Calculated properties

r²SCAN run on cubic strontium disilicide(001) surface (No. 213), 6.5 Å thin film finished: work function = 3.39 eV
LAK run on trigonal Al3As2Sb (No. 156) finished: calculated widest gap near the Fermi level = 1.320 eV, calculated gap between filled and empty levels = 1.320 eV
GGA-PBE run on nickel germanide, (001) surface slab, thickness: approx. 12 Å finished: density of states within about 0.2 eV of the Fermi level = 0.455 states/eV per atom
r²SCAN run on cubic NiRu3Si8 (No. 221) (remark: doubtful: it includes the strain energy of another functional's geometry) finished: energy of mixing from NiSi2 and RuSi2 in the Fm-3m structure = -48.52 meV/atom
PET-OMAD-S (machine-learned potential) run on tetragonal Si2GeC (No. 115) (remark: doubtful: the cell and its end members may not have kept one structure) finished: energy of mixing from SiC and SiGe in the F-43m structure = 369.3 meV/atom
GGA-PBE run on wurtzite ZnO (P63mc), (10-10) surface, 8.5 Å film finished: surface energy = 0.84 J/m²
GGA-PBE run on rhombohedral silver aluminum telluride (No. 166), point defect V(Te)^0, 52-atom supercell, elemental reference states finished: formation energy = 0.78 eV
optB88-vdW run on TiTaCAl (R3m), (11-20) surface, 7.7 Å film (remark: doubtful: it includes the strain energy of another functional's geometry) finished: surface energy = 2.65 J/m²
GGA-PBEsol run on tetragonal GaAl2P3 (No. 119) finished: lattice constant a = 3.862 Å, lattice constant c = 16.37 Å, density = 2.946 g/cm³, mean distance to the nearest neighbour = 2.363 Å, mean distance from Ga to its 4 nearest neighbours = 2.361 Å
GGA-PBEsol run on Sc5GaN6 (P-3m1), Ti substituting for Sc (site 3 of 3), 1 in 20 finished: calculated gap between filled and empty levels = 0.000 eV
GGA-PBE run on tetragonal Hf2ZrTiO8 (No. 121) finished: calculated band gap = 3.32 eV
HSE06@PBE run on LiBiSeTe (Pmn21) finished: calculated band gap = 1.20 eV
SevenNet-0 (machine-learned potential) run on rhombohedral GaAl3O6 (No. 146) finished: formation energy = -2.75 eV per atom
LDA run on rhombohedral ScInO3 (No. 148) (remark: doubtful: it includes the strain energy of another functional's geometry) finished: formation energy = -2.96 eV per atom
GGA-PBEsol run on rhombohedral In4AlSb5 (No. 160) finished: elastic constant C44 = 19.32 GPa
r²SCAN+D3(BJ) run on 15R-zinc sulfide, point defect Ga(Zn) (site 3 of 5), 20% Ga substitution finished: calculated widest gap near the Fermi level = 1.482 eV, calculated gap between filled and empty levels = 0.000 eV [observed: undoped ZnS (phase not stated): band gap = 3.6 eV (300 K)]
PBE+D3(BJ) run on trigonal W4Se5Te3 (No. 156) finished: lattice constant a = 3.355 Å, lattice constant c = 26.23 Å
rev-vdW-DF2 run on orthorhombic Ge2SSe (No. 26), ultrathin sheet, 2-layer slab (remark: doubtful) finished: ionization potential = 4.91 eV [observed: Ge2SSe (alloy, Pnma): ionisation energy = 5.6 eV (XPS)]
PBE+D3(BJ) run on hexagonal SnMoS4 (No. 187), point defect Nb(Mo), 1 in every 4 substituted finished: lattice constant a = 3.388 Å, lattice constant c = 11.80 Å, mean distance from the doped site to its 6 nearest neighbours = 2.488 Å, change in volume per atom = 0.495 %
GGA-PBEsol run on tetragonal Ba4Sn2TiRuO12 (No. 139) finished: density = 6.976 g/cm³, mean distance to the nearest neighbour = 2.168 Å, lattice constant a = 5.742 Å, lattice constant c = 16.29 Å, mean distance from Ti to its 6 nearest neighbours = 1.998 Å, mean distance from Ru to its 6 nearest neighbours = 2.022 Å
PBE+D3(BJ) run on monoclinic Mo2S3Se (No. 12), ultrathin sheet, 2-layer slab finished: electron affinity = 4.40 eV
HSE06 run on wurtzite mercury selenide(11-20) surface, 8.9 Å thin film finished: electron affinity = 4.41 eV
r²SCAN run on Mg2Cd2HgTe5 (C2) finished: mean electron effective mass = 0.14 electron masses
GGA-PBEsol run on rhombohedral Mg4ZnO5 (No. 166), point defect Cd(Mg) (site 2 of 2), 1 in every 16 substituted finished: lattice constant a = 3.011 Å, lattice constant c = 36.81 Å, mean distance from the doped site to its 6 nearest neighbours = 2.238 Å, change in volume per atom = 2.305 %
r²SCAN run on In6AlBN2P6 (Imm2) finished: volume = 20.4 Å³ per atom
GGA-PBEsol run on InGa4Sb5 (Cm), neutral Ga vacancy (site 4 of 4), 30-atom cell, from the pure elements (remark: doubtful) finished: formation energy = 1.36 eV
LDA run on monoclinic HfVSe4 (No. 10), ultrathin sheet, 1-layer slab finished: calculated band gap = 0.00 eV
SCAN run on hexagonal cadmium sulfide(10-10) surface, 14.3 Å thin film (remark: doubtful: it includes the strain energy of another functional's geometry) finished: surface energy = 0.42 J/m²
HSE06@PBE run on orthorhombic In2GaP3(100) surface (No. 44), 6.0 Å thin film finished: ionization potential = 5.64 eV
GGA-PBEsol run on face-centered cubic palladium, point defect H(i)^0, supercell of 27 atoms (remark: doubtful) finished: density of states within about 0.4 eV of the Fermi level = 1.487 states/eV per atom
GGA-PBEsol run on rhombohedral ScInY2O6 (No. 146), point defect Zn(Y) (site 2 of 2), 12.5% Zn substitution finished: lattice constant a = 5.559 Å, lattice constant c = 14.48 Å, mean distance from the doped site to its 6 nearest neighbours = 2.180 Å, change in volume per atom = -1.360 %
GGA-PBEsol run on Zn2CdHg3Te6 (Cm), (010) surface, 20.1 Å film finished: surface energy = 0.19 J/m²